Computed values

antifluorite lithium selenide (Fm-3m) (+0.5% (110) biaxial strain) was studied in SevenNet-l3i5 (machine-learned potential), where its volume equals 18.7 Å³/atom. Experimentally, unstrained Li2Se (Fm-3m) has a volume of 18.05 Å³/atom (diffraction).